DFT results

When Ba2OsH6 (space group Fm-3m) is calculated with hybrid DFT (HSE06), the calculated direct gap E_g,dir is 3.392 eV.

When cotunnite HfO2 is calculated with GW (G0W0@r2SCAN), the calculated direct gap E_g,dir is 4.887 eV. Experiment gives HfO2 (monoclinic, P21/c) a smallest direct gap of 5.61 eV (powder, 300 K, diffuse reflectance).

We ran WC on wurtzite BeO (space group P63mc) (-1% biaxial strain in the (10-10) plane) and found that its calculated direct gap E_g,dir is 7.524 eV. Experiment gives unstrained BeO (P63mc) a band gap of 10.59 eV (ground-state structure, not zinc-blende).

When GaPSSe3 (space group P1) (+1% (001) biaxial strain) is calculated with AM05, the calculated direct gap E_g,dir is 1.940 eV.

We ran DD-r2SCANH on Cu2GaAlSe4 (space group I-4) (+1.8% shear strain between [110] and [001]) and found that its calculated direct gap E_g,dir is 1.810 eV.

When LaY2O4I (space group P4/mmm) is calculated with DFT-PBEsol, the calculated direct gap E_g,dir is 1.995 eV.

When ordered Mg0.2Cd0.8S (space group I-4) is calculated with B3LYP, the calculated direct gap E_g,dir is 2.827 eV.

When body-centered tetragonal ZnO is calculated with PBEsol+D3(BJ), the calculated direct gap E_g,dir is 0.702 eV. As measured, ZnO (adamantine, P63mc) has a band gap of 3.3 eV (300 K).

We ran LC-ωPBE on full-Heusler TaFe2Al (pressurized to 8 GPa) and found that its calculated direct gap E_g,dir is 6.484 eV.

When Li5CuO4 (space group C2/m) (-1.5% biaxial strain parallel to (100), zero out-of-plane strain) is calculated with DFT-PBEsol, the calculated direct gap E_g,dir is 1.285 eV.

We ran hybrid DFT (HSE06) on Ba2LaSbO6 (space group Fm-3m) and found that its calculated direct gap E_g,dir is 5.910 eV.

We ran GW (G0W0@HSE06) on stannite-type Cu2ZnSiTe4 (pressurized to 3 GPa) and found that its calculated direct gap E_g,dir is 1.343 eV. As measured, Cu2ZnSiTe4 (tetragonal, I-42m) at ambient pressure has a band gap of 1.47 eV.

We ran hybrid DFT (HSE06) on Cs2HfCl4Br2 (space group C2/m) and found that its calculated direct gap E_g,dir is 5.091 eV.

We ran DSH on ordered Cs0.5Rb0.5LiZnO2 (space group C222) and found that its calculated direct gap E_g,dir is 5.813 eV.

When Na5CuO2Te (space group P4/mmm) is calculated with GW (G0W0@HSE06), the calculated direct gap E_g,dir is 3.476 eV.

We ran AM05 on CaMgO2 (space group P4/nmm) and found that its calculated direct gap E_g,dir is 3.015 eV.

When diamond (C) is calculated with r2SCAN+D4, the calculated direct gap E_g,dir is 5.909 eV. Experiment gives it a smallest direct gap of 7.02 eV (diamond, single crystal, 295 K, type IIb, optical).

When LiO (space group P4_2/mnm) (ε_[100] = +0.8%, uniaxial) is calculated with hybrid DFT (HSE06), the calculated direct gap E_g,dir is 5.948 eV, the strain-induced change in total energy is 0.026 meV per atom and the stress along the uniaxial loading direction (positive for tension) is 0.132 GPa. Experimentally, unstrained LiO (P63/mmc) has an optical gap of 3.0 eV (powder, 295 K, UV/Vis diffuse reflectance).

When KSnSb (space group P3m1) (at the lattice parameters of RbSnSb) is calculated with M06-SX, the calculated direct gap E_g,dir is 0.642 eV.

We ran SCAN0 on ordered Hg0.5Cd0.5C2N2S2 (space group I-4) and found that its calculated direct gap E_g,dir is 4.624 eV. Experiment gives it a band gap of 3.27 eV.

When LiHg2AlSe4 (space group I-4) (+1% (110) biaxial strain) is calculated with rSCAN, the calculated direct gap E_g,dir is 1.317 eV.

When Al7P2As3Sb2 (space group R3m) is calculated with PBE0-1/3, the calculated direct gap E_g,dir is 2.449 eV.

When BN (space group Fmm2) (shear strain of +4.5% between the [001] and [100] directions) is calculated with hybrid DFT (HSE06), the calculated direct gap E_g,dir is 5.920 eV. Experimentally, BN (hexagonal (h-BN), P63/mmc) has a smallest direct gap of 6.45 eV (film, doped, 300 K, photocurrent excitation spectroscopy).

We ran WC on GaBP2 (space group P-4m2) (+2.4% biaxial strain parallel to (110), zero out-of-plane strain) (remark: doubtful: the gap is so narrow that the bands may be crossed or inverted) and found that its calculated direct gap E_g,dir is 0.677 eV.